Calculated properties

We ran PBEsol on Ca<sub>3</sub>Zr<sub>3</sub>Sn<sub>2</sub>C<sub>2</sub> (space group P-4m2) and found that its volume is 20.5 Å³ per atom.

When Sn<sub>2</sub>SSe (space group P4/mmm) is calculated with WC, the volume is 25.7 Å³ per atom.

We ran PET-OMat-S (machine-learned potential) on PdIr (space group R-3m) (biaxial ε<sub>∥</sub> = +1.2%, (0001) plane) and found that its volume is 15.1 Å³ per atom.

We ran PET-MAD-S 1.6 (machine-learned potential) on Ga5InN6 (space group P3m1) (-1% biaxial strain in the (0001) plane) and found that its volume is 11.9 Å³ per atom.

When Ge<sub>2</sub>SeTe (space group P4/mmm) (at a pressure of 1.5 GPa) is calculated with PBEsol, the volume is 23.0 Å³ per atom.

We ran PBE on PdAuSn4Sb4 (space group C222) (-1.2% uniaxial strain along [010]) and found that its volume is 26.5 Å³ per atom.

We ran PBEsol on GaSbAs2 (space group P-4m2) and found that its volume is 27.4 Å³ per atom.

We ran PBE on 2H-Ag (biaxial ε<sub>∥</sub> = -3%, (0001) plane) and found that its volume is 17.3 Å³ per atom. Experimentally, unstrained Ag (P63/mmc) has a volume of 17.81 Å³/atom (diffraction).

When MgCdZn<sub>2</sub>O<sub>4</sub> (space group Amm2) (+2% axial strain in the [100] direction) is calculated with PBEsol, the volume is 13.5 Å³ per atom.

When InScZnO<sub>4</sub> (space group R3m) (+3% axial strain in the [1-100] direction) is calculated with MACE-MPA-0+D3(BJ) (machine-learned potential), the volume is 12.9 Å³ per atom.

We ran rev-vdW-DF2 on Si<sub>3</sub>C<sub>2</sub> (space group R3m) (biaxial ε<sub>∥</sub> = -1.5%, (0001) plane) and found that its volume is 11.7 Å³ per atom.

When Ag<sub>12</sub>Sn<sub>3</sub>Sb (space group Pmm2) (+0.5% axial strain in the [100] direction) is calculated with PBEsol, the volume is 18.3 Å³ per atom.

We ran PBEsol on HfZr<sub>3</sub>O<sub>8</sub> (space group P-4m2) (biaxial ε<sub>∥</sub> = -0.75%, (001) plane) and found that its volume is 10.9 Å³ per atom.

When CdSnGe2O4 (space group P4mm) is calculated with rev-vdW-DF2, the volume is 15.2 Å³ per atom.

We ran r2SCAN on Hf<sub>4</sub>TiC<sub>5</sub> (space group Immm) (biaxial ε<sub>∥</sub> = +1.6%, (100) plane) and found that its volume is 12.3 Å³ per atom.

When B2 TiNi (space group Pm-3m) is calculated with PBEsol, the volume is 13.1 Å³ per atom. Experiment gives TiNi (P21/m) a volume of 13.73 Å³/atom (diffraction).

We ran PBE+U on monoclinic Na<sub>3</sub>CrF<sub>6</sub> and found that its volume is 13.0 Å³ per atom. When it is measured, the volume is 12.39 Å³/atom (diffraction).

We ran PBEsol on HfZr<sub>2</sub>O<sub>6</sub> (space group Immm) (at a pressure of 4.5 GPa) and found that its volume is 10.6 Å³ per atom.

We ran rev-vdW-DF2 on YGe<sub>2</sub>SbTe<sub>5</sub> (space group P3m1) (at a pressure of 1 GPa) and found that its volume is 29.6 Å³ per atom.

We ran SevenNet-l3i5 (machine-learned potential) on Cu2SnS3 (space group Cm) (Imm2 order) and found that its volume is 20.5 Å³ per atom. When Cu2SnS3 (Cc) is measured, the volume is 20.11 Å³/atom (diffraction).

When Hg<sub>5</sub>Se<sub>4</sub>Te (space group Imm2) is calculated with optB88-vdW, the volume is 32.3 Å³ per atom.

We ran r2SCAN on ZrHfN<sub>2</sub> (space group P4/mmm) and found that its volume is 11.8 Å³ per atom.

When wurtzite AlSb (space group P63mc) (-0.75% biaxial strain in the (10-10) plane) is calculated with PBEsol, the volume is 29.0 Å³ per atom. Measurements on unstrained AlSb (F-43m) find a volume of 28.86 Å³/atom (diffraction).

When InAlAsSb (space group Pmm2) is calculated with PBE+D3(BJ), the volume is 28.8 Å³ per atom.

We ran PET-OMat-S (machine-learned potential) on Zn<sub>3</sub>S<sub>2</sub>Se (space group P3m1) and found that its volume is 21.3 Å³ per atom.

When HfW2MoO8 (space group P2/m) is calculated with PBEsol, the volume is 11.4 Å³ per atom.

We ran r2SCAN on HfGeSiO<sub>6</sub> (space group P2) and found that its volume is 17.9 Å³ per atom.

We ran PBE on Li<sub>2</sub>Mn<sub>2</sub>PAs (space group P4mm) and found that its volume is 15.6 Å³ per atom.

We ran PBEsol on Zr2Ti2NbN5 (space group Immm) (-1.5% biaxial strain in the (100) plane) and found that its volume is 10.4 Å³ per atom.

When Sn<sub>7</sub>Se<sub>6</sub>Te (space group C2/m) is calculated with PET-OMat-S (machine-learned potential), the volume is 28.5 Å³ per atom.

We ran PET-OMAD-S (machine-learned potential) on V3Hf2Ta3C8 (space group Pm) and found that its volume is 10.5 Å³ per atom.

When Ti<sub>2</sub>SO (space group Imm2) (-2% axial strain in the [100] direction) is calculated with PBEsol, the volume is 12.0 Å³ per atom.